Simulation summary

Calculations on a (110)-oriented surface of BaThTe₄ in C2/m, monoclinic (17.1 Å thick layer) with r²SCAN+D4 (remark: doubtful: the gap is so narrow that the bands may be crossed or inverted) yield a calculated minimum vertical band gap of 0.035 eV.

Calculations on a (112̄0)-oriented surface of Sn₂AsI in R3̄m, rhombohedral (4.2 Å thick layer) with DFT (PBE) yield a VBM depth below vacuum of 4.37 eV.

Calculations on a (0001)-oriented surface of ScCd₃ in P6₃/mmc, hexagonal (7.4 Å thick layer) with optB88-vdW yield an electron work function of 3.70 eV.

With vdW-DF-cx, we obtain for SnPtSe₄ in C2/m, monoclinic a N(E) within ~0.2 eV of E_F of 0.126 states/eV per atom.

With PET-OMAD-S (machine-learned potential), we obtain for CV2 in Pbcn an enthalpy of formation of -0.55 eV/atom. Measurements on CV2 (phase not stated) find a formation enthalpy of -147.28 kJ/mol, or -0.50881 eV/atom (298 K).

With PBE+D3(BJ), we obtain for a 2D form of In₂NCl in Pmn2₁, orthorhombic (2-layer-thick film) a cleavage energy of 0.39 J/m².

With DFT (PBEsol), we obtain for a (001)-oriented surface of LiAgF₄ in P2₁/c, monoclinic (12.1 Å thick layer) a mean distance to the closest neighbouring atom of 1.891 Å, a distance between the top and bottom atomic planes of the slab of 10.44 Å and a minimum atomic pair distance r_min of 1.797 Å.

Calculations on a 2D form of WMoS₂Se₂ in Cm, monoclinic (1L nanosheet) with HSE06@PBE yield a calculated band gap E_g of 2.15 eV. In experiments on WMoS2Se2 (alloy, P63/mmc), the optical gap is 1.74 eV (nanostructure, UV-Vis absorbance).

With r2SCAN meta-GGA, we obtain for the (010) surface of IrNiSi2 in Pmc21 (6.0 Å film) a γ_surf of 2.90 J/m².

Calculations on the neutral C interstitial in 3R-calcium disilicide (-1.2% biaxial strain in the (0001) plane, 48-atom supercell) with DFT (PBEsol) yield a N(E) within ~0.4 eV of E_F of 0.211 states/eV per atom.

Calculations on SrZrO₂ in R3m, rhombohedral with r2SCAN meta-GGA yield an enthalpy of formation of -2.66 eV/atom.

Calculations on neutral Y on the Ti site in YTiGe in P4/nmm, tetragonal (24-atom supercell) with DFT (PBEsol) yield a N(E) within ~0.4 eV of E_F of 1.062 states/eV per atom.

With BLYP, we obtain for a (112̄0)-oriented surface of ordered CrAs₀.₅Sb₀.₅ in P6̄m2, hexagonal (5.7 Å thick layer) a magnetization M of 1.48 Bohr magnetons per atom.

Calculations on a (112̄0)-oriented surface of GeC₅ in P3m1, trigonal (5.5 Å thick layer) with DFT-LDA (remark: doubtful: the gap is so narrow that the bands may be crossed or inverted) yield a calculated band gap E_g of 0.05 eV.

Calculations on a 2D form of YMoSe₃ in P3m1, trigonal (2-layer-thick film) with PBE+D3(BJ) yield a N(E) within ~0.2 eV of E_F of 0.481 states/eV per atom, a spin polarization P close to the Fermi level of 3.63 % and a largest atomic spin magnetic moment of 1.073 μ_B.

With DFT (PBEsol), we obtain for Li₃AlGa₂O₆ in C2/m, monoclinic a bulk modulus B of 138 GPa.